compound	space group	case	theory	remark	result	measured
CuInMg2Se4	Cm, #8	substitutional zinc on the indium site (Zn_In), 1 of 6 replaced	r²SCAN	-	lattice constant a 15.34 Å; lattice constant b 4.124 Å; lattice constant c 7.232 Å; mean distance from the doped site to its 4 nearest neighbours 2.486 Å; change in volume per atom -0.900 %	-
Ga4Al4N7As	Cm	neutral Ga vacancy (site 1 of 4), 32-atom cell, from the pure elements	SevenNet-l3i5 (machine-learned potential)	-	defect formation energy -0.27 eV	-
Co8V5	R-3m, #166	(10-11) surface plane, 11.8 Å slab	GGA-PBEsol	doubtful	density of states within about 0.2 eV of the Fermi level 1.221 states/eV per atom; spin polarisation near the Fermi level -19.77 %; largest spin moment on one atom 1.176 μB	-
Au2MgSrZn2	P-3m1, #164	(11-20) surface plane, 4.5 Å slab	rMS-RPBEl	-	work function 3.58 eV	-
PuRh3	Pm-3m, #221	(111) surface plane, 6.8 Å slab	DFT-LDA	-	work function 4.39 eV	-
HfO2	Pca21, #29	substitutional magnesium on the hafnium site (Mg_Hf), 1 of 8 replaced	WC	-	net spin moment of the cell 2 μB; largest spin moment on one atom 0.344 μB	-
I2S2Zr	P-1, #2	neutral iodine vacancy defect (Vac_I) (site 2 of 2), 30-site supercell	HSE06+SOC	-	computed widest gap near the Fermi level 0.926 eV; computed gap between filled and empty levels 0.923 eV; net spin moment of the cell 1 μB; largest spin moment on one atom 0.355 μB; largest orbital moment on one atom, in size 0.006 μB	-
ordered Ta0.25Nb0.75As0.125P0.875	Amm2, #38	substitutional tungsten on the niobium site (W_Nb) (site 4 of 4), 1 of 12 replaced	HSE	-	computed gap between filled and empty levels 0.000 eV	-
Pt2Sn5	-	(10-11) film, about 8 Å thick, with Ge for the outermost Sn	r²SCAN	-	work function 4.45 eV	-
GaNi2Ti2	P4/mbm, #127	neutral gallium antisite on the titanium site (Ga_Ti), 30-atom cell, chemical potentials of the pure elements	AM05	doubtful: it includes the strain energy of another functional's geometry	defect formation energy 0.66 eV	-
In5Ga3TeSe7	P3m1	Al substituting for In (site 5 of 5), 1 in 15	rVV10	-	substitution energy -0.57 eV	-
NaCu2H2Se2O10	C2/m	-	r²SCAN	-	lattice constant a 9.376 Å; lattice constant b 6.245 Å; lattice constant c 7.748 Å	-
S	P3221, #154	-	DFT-LDA	doubtful: it relaxed to a cell whose proportions differ from the given one's by over 8%	volume 20.7 Å³ per atom	S (Fddd): volume 26.15 Å³/atom (293 K, diffraction)
B3W4	C2/m, #12	-	WC	-	density of states within about 0.2 eV of the Fermi level 0.447 states/eV per atom	-
AsNpS	P4/nmm, #129	(100) surface plane, 5.7 Å slab	MS1	-	net moment 1.11 μB per atom	-
Na3As-type Na3P	-	-	GGA-PBEsol	-	volume 23.0 Å³ per atom	volume 23.32 Å³/atom (165 K, diffraction)
Ba5Ag	P4/mmm	(101) surface, 8.1 Å film	r²SCAN+SOC	-	surface energy 0.41 J/m²	-
C2HfN3Ti4	R3m, #160	neutral hafnium vacancy defect (Vac_Hf), 40-atom cell, chemical potentials of the pure elements	r²SCAN+SOC	doubtful: it includes the strain energy of another functional's geometry	defect formation energy 4.58 eV	-
AuPd3Sn	-	(001) surface slab, film thickness ~9 Å, plane indexed on the ordered lattice	HISS	-	work function 4.95 eV	-
FeSeO3F	P21/c	S substituting for O (site 1 of 3), 1 in 24	HSE	not the ground state; doubtful: the cell isn't fully relaxed	computed widest gap near the Fermi level 2.596 eV; computed gap between filled and empty levels 2.596 eV; net spin moment of the cell 40 μB; largest spin moment on one atom 4.188 μB	-
InPt3	C2/m, #12	neutral nitrogen at an interstitial site (N_i), 32-site supercell	r²SCAN	-	density of states within about 0.4 eV of the Fermi level 0.542 states/eV per atom	-
GaIrTiZn	F-43m, #216	substitutional cadmium on the gallium site (Cd_Ga), 1 of 8 replaced	MACE-MPA-0 (machine-learned potential)	-	substitution energy 1.06 eV	-
FrRbCu2Te2	Cm	(010) surface, 4.3 Å film	GGA-PBEsol	-	electron affinity 2.67 eV	-
HgMnO3	R-3, #148	neutral manganese antisite on the mercury site (Mn_Hg), 30-site supercell	r²SCAN	-	net spin moment of the cell 5 μB; largest spin moment on one atom 4.221 μB	-
Ti2TaW2N5	P3m1	neutral W-on-Ti antisite (site 2 of 2), 40-atom cell	r²SCAN+D3(BJ)	-	density of states within about 0.4 eV of the Fermi level 0.360 states/eV per atom	-
YZr2Pd9	P4/mmm	neutral Zr-on-Pd antisite (site 1 of 4), 24-atom cell	MS-PBEl	-	density of states within about 0.4 eV of the Fermi level 0.408 states/eV per atom	-
Al4Mn3	I4/mmm, #139	substitutional zinc on the manganese site (Zn_Mn) (8-fold site), 1 of 15 replaced	r²SCAN	doubtful: the cells may be in different spin or electronic states, so their differences needn't come from the stated change	substitution energy 1.88 eV	-
Li4Ba2Cd4Si3Ge	Cm	-	GGA-PBEsol	-	density of states within about 0.4 eV of the Fermi level 0.261 states/eV per atom; energy of mixing from Li2BaCd2Ge2 and Li2BaCd2Si2 in the R-3m structure 0.463 meV/atom	-
Ca2MoN3	P-1	(001) surface, 11.8 Å film	r²SCAN+D3(BJ)	-	ionization potential 4.38 eV	-
CrMoO8Sm2	I-4m2, #119	-	PBEsol+SOC	-	density of states within about 0.4 eV of the Fermi level 1.246 states/eV per atom; largest spin moment on one atom 5.241 μB; largest orbital moment on one atom, in size 2.216 μB	-
ordered Ba0.5Sr0.25Ca0.25O	P4/mmm, #123	-	SevenNet-0 (machine-learned potential)	doubtful: the cell and its end members may not have kept one structure	energy of mixing from Sr3CaO4 and Ba3CaO4 in the Pm-3m structure 35.87 meV/atom	-
BaF8Mo2	Immm, #71	(010) surface plane, 8.3 Å slab	r²SCAN	not the ground state	largest spin moment on one atom 1.929 μB	-